Computed values

## frankdicksonite (BaF2), (331) slab
DFT-r2SCAN results
surface energy per unit area: 0.45 J/m^2
measured: BaF2 (Fm-3m): surface energy = 0.28 J/m² (single crystal, solid-vapour)

## NbMn6Os3 [R32]
DFT-r2SCAN results
maximum atomic magnetic moment μ_max: 3.89 μ_B
saturation magnetic polarisation J_s: 0.03 T
magnitude of the spin polarization at the Fermi level: 15 %
energy of the lowest non-ferromagnetic order relative to the ferromagnetic state: -185.3 meV per magnetic atom

## Zr2PON [P63mc]
r²SCAN+rVV10 results
ρ: 5.62 g cm⁻³
formation energy with respect to competing phases: 14 meV atom⁻¹
atomization energy per atom: 6.91 eV atom⁻¹

## Mg2HgCdTe4 [I-4], light: lamp, lifetime: 1, gap: HSE06, bands: semilocal
AMSET (on r²SCAN's bands) results
electron drift mobility in the PV cell: 185.9 cm²/Vs
hole mobility μ_p in the solar cell: 21.9 cm²/Vs

## IrSb2O7 [Pnma], no spin
r²SCAN+rVV10 results
atomic volume: 11.2 Å³ per atom

## Nb2N3 [P21/c], no spin
DFT-r2SCAN results
B_0: 323 GPa
measured: Nb2N3 (Pnma): bulk modulus = 300 GPa (compression in a diamond anvil cell)

## ScAg3GaBi3 [P3m1]
r²SCAN+rVV10 results
ρ: 9.17 g cm⁻³
formation energy with respect to competing phases: 64 meV atom⁻¹
atomization energy per atom: 3.22 eV atom⁻¹
electronic DOS g(E_F): 0.31 per eV per atom

## MgMn3GeSe2 [P4/nmm]
DFT-r2SCAN results
atomic volume: 22.3 Å³ per atom

## CaMnFe4O8 [F-43m]
r²SCAN+U results
maximum atomic magnetic moment μ_max: 4.01 μ_B
saturation magnetic polarisation J_s: 1.07 T
energy of the lowest non-ferromagnetic order relative to the ferromagnetic state: -80 meV per magnetic atom

## antiperovskite Mn3CuN [Pm-3m]
DFT-r2SCAN results
ρ: 6.60 g cm⁻³
formation energy with respect to competing phases: 24 meV atom⁻¹
atomization energy per atom: 4.00 eV atom⁻¹
electronic DOS g(E_F): 0.29 per eV per atom

## AlTiTaN4 [Imma]
DFT-r2SCAN results
formation enthalpy: -1.44 eV atom⁻¹

## RbCl4F5 [I4/m]
DFT-r2SCAN results
ρ: 2.45 g cm⁻³
formation energy with respect to competing phases: 83 meV atom⁻¹
atomization energy per atom: 2.00 eV atom⁻¹

## Ba3ScInN4 [P21/m]
r²SCAN+rVV10 results
atomic volume: 22.4 Å³ per atom

## (021) GeSiO4 surface [P2/c]
DFT-r2SCAN results
ionization potential: 8.17 eV

## WMo2N6 [Cmcm]
r²SCAN+rVV10 results
atomic volume: 9.4 Å³ per atom

## WZ AlAs
diffusion Monte Carlo on cohesion (with LDA's fixed nodes, against r²SCAN) results
DMC correction to E_coh: 0.00 eV atom⁻¹